GW (G0W0@PBE) gives ordered Zr0.5Ti0.5O2 (C2) (+3% equibiaxial strain in (001)) a calculated electronic band gap of 4.57 eV. Experimentally, unstrained Zr0.5Ti0.5O2 (alloy, Pbcn) has a band gap of 3.65 eV (diffuse reflectance at room temperature).